Simulation summary

Calculations on the Y₂AlGe₃ (101) surface (Pnma) with DFT (r2SCAN) yield a surface energy of 0.87 J/m2.
With hybrid DFT (HSE06), we obtain for Ag₂SiTe₂Se (Cmc2₁) a computed direct gap Eg^dir of 1.45 eV.
Calculations on Li₆Be₃(BO₃)₄ (P-1) with DFT (r2SCAN) yield a volume of 8.5 Å³ per atom. Experimentally, it has a volume of 8.62 Å³/atom (293 K, diffraction).
With DFT (r2SCAN), we obtain for the (0001) surface of Ta2TeS3 (P3m1) a surface energy of 0.05 J/m2.
Calculations on MoRu4Ga3 (I4/mmm) with DFT (r2SCAN) yield a D_calc of 10.68 g cm⁻³, an energy above the convex hull of competing phases of -22 meV per atom, a crystal binding energy relative to isolated atoms of 5.25 eV/atom and an electronic DOS g(EF) of 0.27 per eV per atom.
With an optimally tuned hybrid (PBE-based), we obtain for BaCu₂GeSe₄ (P3₁21) a SR exact-exchange weight from optimal tuning of 33.5 % and a mean-square spread of the Wannier orbital chosen for optimal tuning of 2.58 Å².
With a learned potential, on slabs that it relaxed and DFT didn't, we obtain for KBaAsO₄ (Pnma) (face: (0 1 1)) a mean surface energy γ of the equilibrium morphology (slabs relaxed by ML force field, not by DFT) of 0.64 J/m2, an area fraction of the dominant facet family in the Wulff shape (MLIP-relaxed slabs, no DFT relaxation) of 31 %, a flatness of the Wulff construction from slabs optimized with a machine-learned interatomic potential and not with DFT of 1.207, an equilibrium crystal shape (ECS) elongation from MLFF-relaxed slabs without DFT relaxation of 1.05, an equilibrium morphology sphericity (slabs optimised by ML potential, not by DFT) of 0.94 and an area fraction of {011} facets in the Wulff shape (MLIP-relaxed slabs, no DFT relaxation) of 2 %.
Calculations on Ca₂AsI (R-3m) with DFT (r2SCAN) yield an elastic shear modulus of 22 GPa and a Young's modulus E of 53 GPa.
With r²SCAN+rVV10, we obtain for PtSb15Si16Te48 (P1) a D_calc of 5.56 g cm⁻³, an energy above the convex hull of competing phases of 17 meV per atom, a crystal binding energy relative to isolated atoms of 3.20 eV/atom and an electronic DOS g(EF) of 0.00 per eV per atom.
With HSEsol, we obtain for Ag₈InAl₇Te₁₆ (I-4) an E_f of -0.45 eV/atom.
With DFT (r2SCAN), we obtain for the (0001) surface of YHf2N3 (P-3m1) an electron work function of 3.61 eV.
With DFT (r2SCAN), we obtain for the point defect Beᵢ in Ti₄Ga₂AlGe₅ (I-4m2) a Be binding energy (one added atom) of -0.57 eV, a volume occupied by a single inserted Be atom of 9.9 Å³ and a change in total cell magnetisation on addition of one beryllium atom of 0.00 Bohr magnetons.
With the study of a defect (r²SCAN+rVV10, against HSE06's band edges), we obtain for the point defect Mnᵢ in Ba₂SiTe₄ (P2₁/m) a defect formation enthalpy at mid-gap EF under the growth conditions most favourable to the defect of 2.20 eV and a ΔEf of the interstitial (EF at mid-gap, μ of the pure element) of 1.05 eV.
With the study of a defect (r²SCAN+rVV10, against HSE06's band edges), we obtain for the point defect Hᵢ in Ag₂CdSiTe₂Se₂ (C2) a defect formation enthalpy at mid-gap EF under the growth conditions most favourable to the defect of 1.62 eV.
With the study of a defect (r²SCAN+rVV10, against HSE06's band edges), we obtain for the point defect Ir_Pt in PtC₈S₄F₁₂ (P2₁/c) a dopant formation energy at mid-gap of 1.32 eV.
Calculations on AgS₂O₆F₂ (P2₁/c) with r²SCAN+rVV10 yield an E_f of -1.35 eV/atom.
Calculations on Zn₂GeSe₄ (I-4) with hybrid DFT (HSE06) yield a computed E_gap of 2.01 eV.
With DFT (r2SCAN), we obtain for the point defect Va_Ag⁰ in AgScSe₂ (R3m) (Ag-rich) a ΔEf of 0.44 eV.
With DFT (r2SCAN), we obtain for the (11-20) surface of Hf2Ni3Si (P63/mmc) (no spin) a surface energy of 2.29 J/m2.
With r²SCAN+rVV10, we obtain for Sr3Ta4O12 (Im-3) a D_calc of 7.73 g cm⁻³, an energy above the convex hull of competing phases of 22 meV per atom, a crystal binding energy relative to isolated atoms of 7.14 eV/atom and an electronic DOS g(EF) of 0.18 per eV per atom.
With DFT (r2SCAN), we obtain for the Sc₂OsRh (110) surface (Fm-3m) a surface energy of 2.13 J/m2.
Calculations on CsNdTe₂ (R-3m) with the study of doping limits (r²SCAN+rVV10, against HSE06's band edges) yield an E_CBM − E_pin for n-type doping of -0.91 eV, a p-type doping limit relative to the valence band maximum of -0.44 eV and a doping limit (lesser of n-type and p-type) of -0.91 eV.
Calculations on RbCuTe₃ (P-1) with r²SCAN+rVV10 yield a bulk modulus B of 23 GPa.
Calculations on the InAsTe₃ (201) surface (P2₁/c) with DFT (r2SCAN) yield an ionization potential of 4.93 eV.